{"compound": "NbPtAg3Pd", "space_group": "P1", "method": "HSEsol", "remark": "doubtful: it includes the strain energy of another functional's geometry", "energy per atom referenced to the Pm atomic arrangement [meV atom⁻¹]": -0.634}
{"compound": "Sc2Rh6B", "space_group": "Fm-3m", "method": "r²SCAN-L", "average volume per atom [Å^3/atom]": 14}
{"compound": "Co3CuNi4", "space_group": "Cm", "method": "EAM (force field)", "average volume per atom [Å^3/atom]": 11}
{"compound": "Au6Mn5", "space_group": "Immm", "method": "PBEsol+DMFT", "largest screened d-shell local moment in the paramagnetic phase [Bohr magnetons]": 3.813, "max. instantaneous d moment [Bohr magnetons]": 3.905}
{"compound": "In2ScBN4", "space_group": "R3m", "method": "HSE06", "calculated bandgap [eV]": 1.8}
{"compound": "CoIn3", "space_group": "P4_2/mnm", "system": "+2.25% axial strain along [110] at fixed cross-section", "method": "PET-OMat-S (machine-learned potential)", "energy relative to the unstrained structure [meV atom⁻¹]": 3.686, "uniaxial normal stress (compression negative) [GPa]": 2.411}
{"compound": "Y2Ni3InGe4", "space_group": "P-4m2", "method": "MACE-MPA-0 (machine-learned potential)", "bulk elastic modulus [GPa]": 103}
{"compound": "K2H4CoS2O10", "space_group": "P-1", "method": "HSE06", "total magnetic moment per atom [Bohr magnetons per atom]": 0.2}
{"compound": "Hg2Al3", "space_group": "P-3m1", "method": "WC", "DOS within ~0.2 eV of E_F [states/eV per atom]": 0.356}
{"compound": "AgAu2InBi2", "space_group": "P-4m2", "method": "SevenNet-0 (machine-learned potential)", "Hill-averaged shear modulus G_H [GPa]": 5.29, "VRH-averaged elastic modulus E [GPa]": 15.37, "single-crystal elastic constant C11 [GPa]": 65.12, "single-crystal elastic constant C12 [GPa]": 49.18, "single-crystal elastic constant C13 [GPa]": 51.97, "single-crystal elastic constant C33 [GPa]": 60.20}
{"compound": "SnGe11", "space_group": "C222", "method": "SevenNet-0 (machine-learned potential)", "enthalpy of formation [eV/atom]": 0.0}
{"compound": "FeCoSi", "space_group": "Pnma", "system": "biaxially strained by +2.4% in the (010) plane", "method": "PBEsol", "DOS within ~0.4 eV of E_F [states/eV per atom]": 1.123, "spin polarization near E_F [%]": -33.86, "maximum local spin moment [Bohr magnetons]": 1.646, "energy relative to the unstrained structure [meV atom⁻¹]": 11.76, "half-trace of the in-plane stress tensor (compression negative) [GPa]": 6.913}
{"compound": "Ta5MoSi2", "space_group": "P-4m2", "method": "PET-OMat-S (machine-learned potential)", "enthalpy of formation [eV/atom]": -0.3}
{"compound": "Zr4NO", "space_group": "Pmmm", "method": "r2SCAN", "average volume per atom [Å^3/atom]": 16}
{"compound": "V2AlC MAX phase", "space_group": "P63/mmc", "observed": "formation enthalpy = -188 kJ/mol (give or take 0.037, at 298 K, from a reaction's equilibrium temperature)", "method": "LDA", "remark": "doubtful: it includes the strain energy of another functional's geometry", "enthalpy of formation [eV/atom]": -0.6}
{"compound": "InAlPSb", "space_group": "P2221", "method": "r2SCAN", "hole effective mass (harmonic mean over directions) [mₑ]": 0.177, "Hill-averaged shear modulus G_H [GPa]": 32.89, "VRH-averaged elastic modulus E [GPa]": 83.79, "Voigt-Reuss-Hill Poisson ratio ν_VRH": 0.274, "Vickers hardness predicted by an empirical model [GPa]": 4.967}
{"compound": "ordered Cd0.75Hg0.25Te", "space_group": "Fmm2", "method": "PBEsol", "remark": "doubtful: it relaxed to a cell whose proportions differ from the given one's by over 8%", "electron effective mass m* [mₑ]": 0.02}
{"compound": "CsCl-type SrSe", "space_group": "Pm-3m", "observed": "SrSe (phase not stated): density = 4.54 g/cm³ (cubic)", "method": "HSE06", "crystallographic density D_x [g/cm³]": 5.039, "average nearest-neighbor distance ⟨d_NN⟩ [Å]": 3.292, "a-axis lattice constant [Å]": 3.801, "mean distance between the strontium site and the 8 closest atoms [Å]": 3.292}
{"compound": "TaCoGe", "space_group": "P4_2/mmc", "method": "HSE06", "calculated bandgap [eV]": 0.0}
{"compound": "Ag3AuCd2O8", "space_group": "P-1", "system": "biaxially strained by -2.4% in the (010) plane", "method": "PBEsol", "average volume per atom [Å^3/atom]": 12}
{"compound": "TlZnSbBr6", "space_group": "P312", "system": "at the lattice parameters of TlCdSbBr6", "method": "vdW-DF3-opt2", "hole effective mass (harmonic mean over directions) [mₑ]": 3.168}
{"compound": "beta′-MoO3", "space_group": "P21/c", "system": "at 4.5 GPa", "observed": "MoO3 (Pnma) at ambient pressure: optical gap = 3.05 eV (direct edge, optical spectra)", "method": "HSE12", "calculated bandgap [eV]": 3.5}
{"compound": "Au2AgIn", "space_group": "I4/mmm", "method": "rSCAN", "average volume per atom [Å^3/atom]": 18}
{"compound": "Ta2Ni2AlIn", "space_group": "P-4m2", "method": "MS1", "remark": "doubtful: the gap is so narrow that the bands may be crossed or inverted", "calculated lowest direct band-gap energy E_dir [eV]": 0.106}